Simulation summary

- 1T-ZrS2: PBE0 (remark: the highest polar mode's) TO phonon at Γ 343 cm⁻¹
- spinel-type K2Hg(CN)4: PBE0 elastic constant C33 21.9 GPa, elastic constant C44 3.1 GPa, elastic constant C66 3.1 GPa
- uvarovite (Ca3Cr2Si3O12): PBE0 (remark: in its own antiferromagnetic order) magnetic moment 0.0 μB/atom
- diamond cubic Si in Fd-3m: B3LYP (remark: without LO-TO splitting) highest zone-center phonon 518 cm-1 [measured: highest zone-centre phonon 523 cm⁻¹ (298 K, Raman scattering)]
- OsO4 in C2/c: B3LYP (remark: it relaxed far from the starting structure) calculated band gap 5.5 eV
- CaSi2B2O8 in No. 62: r²SCAN+rVV10 lattice constant a 7.987 Å, lattice constant b 7.721 Å, lattice constant c 8.746 Å [measured: a = 8.047 Å (powder, 298 K, Guinier-Hagg XRD with Si standard, on the paper's own axes)]
- α-TiPt: r²SCAN+D4 spin moment of Ti 0.33 μB
- half-Heusler TiCoSn: r2SCAN meta-GGA magnetic moment 0.2 μB/atom [measured: saturation moment per atom 0.119 μB (C1_b half-Heusler)]
- KCl, geometry: r2SCAN-rVV10: r²SCAN+rVV10 with independent particles and G0W0's gap, at long wavelengths refractive index 1.48, birefringence 0.000 [measured: refractive index 1.49 (at 1064 nm)]
- full-Heusler Cu2MnIn: r2SCAN meta-GGA formation energy -0.1 eV/atom
- B2 YMg in No. 221: r²SCAN+D3 bulk modulus 45 GPa [measured: bulk modulus 42 GPa (Voigt average from measured stiffnesses)]
- CsTbCdSe3 in Cmcm: HSEsol (remark: 4f levels left out) calculated least direct gap 3.02 eV [measured: band gap 2.6 eV (single crystal, (001) face)]
- CsNbB2O6 in Pmn21: r2SCAN meta-GGA lattice constant a 7.582 Å, lattice constant b 3.995 Å, lattice constant c 9.770 Å [measured: a = 7.527, b = 3.988, c = 9.717 Å (diffraction, on the paper's own axes)]
- rock-salt KF: AM05 volume 19 Å³/atom [measured: volume 19.11 Å³/atom (diffraction)]
- BiMnO3 in C2/c: r²SCAN+D3 lattice constant a 9.548 Å, lattice constant b 5.502 Å, lattice constant c 9.645 Å, cell angle β 108.07 degrees [measured: a = 9.541, b = 5.613, c = 9.863 Å (polycrystal, 300 K, neutron powder diffraction, on the paper's own axes)]
- BaCuSF in No. 129: PBE+D3 lattice constant a 4.063 Å, lattice constant c 9.009 Å [measured: a = 4.123, c = 9.033 Å]
- A15 Cr3Si: HSEsol formation energy -0.1 eV/atom [measured: formation enthalpy -138 kJ/mol (298 K)]
- Sr4V2O4(Se2O5)(SeO3)4 in Fdd2: optB86b-vdW volume 15 Å³/atom [measured: volume 14.90 Å³/atom (296 K, diffraction)]
- alpha-Ta5Si3 in No. 140: r2SCAN meta-GGA formation energy -0.7 eV/atom [measured: formation enthalpy -76 kcal/mol (298 K)]
- orthorhombic GdFeO3: r²SCAN+D4 (remark: with HSE06's ε∞) highest phonon at Γ with LO-TO splitting 671 cm⁻¹
- tetragonal TiRh: revPBE lattice constant a 2.983 Å, lattice constant c 3.421 Å [measured: a = 2.951, c = 3.354 Å (diffraction)]
- Sm2O3 in C2/m: PBE+D3 formation energy -3.5 eV/atom [measured: formation enthalpy -1823 kJ/mol (powder, 298.15 K, assessed combustion and solution calorimetry)]
- tetragonal PbWO4: optB86b-vdW volume 15 Å³/atom [measured: volume 14.99 Å³/atom (290 K, diffraction)]
- Cs2ZnGe3Se8 in No. 19: PBE+D3 formation energy -0.6 eV/atom
- Ba2CuTeO6 in No. 12, with r2SCAN cell and atomic positions: r²SCAN0 calculated least direct gap 4.98 eV
- Fe2P-type Ni2P: revTPSS formation energy -0.5 eV/atom [measured: formation enthalpy -0.636 eV/atom (298 K)]
- Be2SiO4 in R-3: HSE06 hybrid DFT static dielectric constant 6 [measured: static permittivity 6.21 (phenakite)]
- C15 ZrCo2 in Fd-3m: vdW-DF2 magnetic moment 0.2 μB/atom
- Heusler Ru2MnSi in Fm-3m: BEEF-vdW spin moment of Mn 3.04 μB
- IrSe2 in Pnma: PBE0 volume 19 Å³/atom [measured: volume 19.35 Å³/atom (diffraction)]
- C15 HfV2: r2SCAN meta-GGA elastic constant C44 29.2 GPa, elastic constant C66 55.1 GPa [measured: C44 17 GPa (Laves C15, 200 K)]
- ZrIrSn in No. 190: revPBE+D3 formation energy -0.8 eV/atom